Calculated properties

Task: estimate the revTPSS result for trigonal HgMgSeTe (11-20) in No. 156 (d$_{slab}$ = 8.9 Å).
Answer: ionization potential 5.7 eV

In the lab, bulk CdCl2 (R-3m) shows a band gap of 6.4 eV (single crystal, near-normal-incidence reflectance).
Task: estimate the DFT (r2SCAN) result for a nanosheet of rhombohedral CdCl$_{2}$ in No. 166 (4L).
Answer: theoretical electronic band gap 4.3 eV

Q: What does DFT (PBE) give for tetragonal ordered Na$_{0.5}$Li$_{0.5}$Cl (110) in No. 123 (d$_{slab}$ = 5.4 Å)?
A: The theoretical electronic band gap is 5.4 eV.

Task: estimate the PBE+U result for a sheet of GeCrTe3.
Answer: electron affinity (EA) 4.3 eV

Task: estimate the PBE+D3(BJ) result for orthorhombic CGeSi in No. 44.
Answer: density of states within about 0.2 eV of the Fermi energy 0.045 states/eV per atom

Task: estimate the DFT (r2SCAN) result for As substituting for Si (site 4 of 6) in Ge2Si3 in Cm (1 in 18).
Answer: lattice constant a 12.95 angstrom, b-axis lattice constant 3.926 angstrom, lattice parameter c 9.547 angstrom, mean distance between the dopant and its 4 nearest neighbours 2.457 angstrom and atomic volume change ΔΩ/Ω$_{0}$ 0.283 %

Task: estimate the rev-vdW-DF2 result for orthorhombic PtSi (100) in No. 62 (d$_{slab}$ = 8.4 Å).
Answer: density of states within about 0.2 eV of the Fermi energy 0.319 states/eV per atom

Q: What does PBE+D3 give for a (11-20)-oriented film of GaP (t ≈ 8 Å, outermost P atoms replaced with N)?
A: The theoretical electronic band gap is 0.8 eV.

Q: What does DFT (PBEsol) give for rhombohedral OsPt$_{4}$ (10-11) in No. 166 (d$_{slab}$ = 9.5 Å)?
A: The density of states within about 0.2 eV of the Fermi energy is 1.274 states/eV per atom.

Q: What does DFT-LDA give for a nanosheet of hexagonal Br$_{2}$Pb in No. 186 (3L) (remark: doubtful)?
A: The electron affinity (EA) is 4.5 eV.

Q: What does DFT (PBEsol) give for tetragonal NiZr$_{2}$ (101) in No. 140 (d$_{slab}$ = 6.0 Å)?
A: The mean NN distance is 2.587 angstrom, the height difference between the highest and lowest nuclei in the film is 4.516 angstrom and the separation of the closest pair of atoms is 2.539 angstrom.

Task: estimate the DFT (PBE) result for hexagonal La$_{2}$O$_{3}$ (0001) in No. 164 (d$_{slab}$ = 12.1 Å) (remark: doubtful: it includes the strain energy of another functional's geometry).
Answer: surface formation energy 0.6 J/m2

Task: estimate the DFT (PBE) result for cubic ordered Sn$_{0.625}$Si$_{0.375}$ in No. 215.
Answer: average volume per atom 30 Å³ per atom

Q: What does PBE0@PBE give for a nanosheet of monoclinic AlSe in No. 12 (4L)?
A: The electron affinity (EA) is 3.0 eV.

Task: estimate the DFT (PBEsol) result for rhombohedral ordered Sc$_{0.5}$Al$_{0.5}$N (10-10) in No. 166 (d$_{slab}$ = 3.5 Å).
Answer: ionization potential 4.4 eV

Q: What does DFT (PBEsol) give for orthorhombic AlF$_{5}$Fe in No. 71?
A: The enthalpy of formation is -2.8 eV atom⁻¹.

Q: What does PBE0@PBE give for a nanosheet of monoclinic HfSSe in No. 10 (1-layer)?
A: The theoretical electronic band gap is 2.1 eV.

Q: What does DFT (PBEsol) give for Hg$_{\mathrm{Ti}}$ (site 2 of 2) in rhombohedral C$_{3}$Ti$_{4}$ in No. 166 (site fraction 1/16) (remark: doubtful)?
A: The density of states within about 0.4 eV of the Fermi energy is 0.583 states/eV per atom.

Task: estimate the PW91 result for neutral V$_{\mathrm{Mg}}$ (3-fold site) in rhombohedral As$_{3}$Mg$_{2}$Sn$_{2}$ in No. 160 (cell size N$_{atoms}$ = 28).
Answer: density of states within about 0.4 eV of the Fermi energy 0.359 states/eV per atom

Task: estimate the DFT (PBEsol) result for Sn$_{\mathrm{Sb}}$ in half-Heusler CoSbZr (site fraction 1/8).
Answer: energy of substitution 1.0 eV

Q: What does DFT (PBE) give for orthorhombic GeO$_{16}$Si$_{6}$Sn in No. 69?
A: The average volume per atom is 9 Å³ per atom.

As measured, CoFe (Pm-3m) has a volume of 11.66 Å³/atom (diffraction).
Task: estimate the SevenNet-0 (machine-learned potential) result for hexagonal CoFe in No. 187.
Answer: average volume per atom 11 Å³ per atom

Q: What does DFT (PBEsol) give for hexagonal GaGeLi (11-20) in No. 186 (d$_{slab}$ = 6.3 Å)?
A: The mean NN distance is 2.602 angstrom, the height difference between the highest and lowest nuclei in the film is 4.692 angstrom and the separation of the closest pair of atoms is 2.518 angstrom.

Task: estimate the DFT (r2SCAN) result for the (100) surface of Hf4CN2 in I4/mmm (6.7 Å film).
Answer: vacuum work function 2.8 eV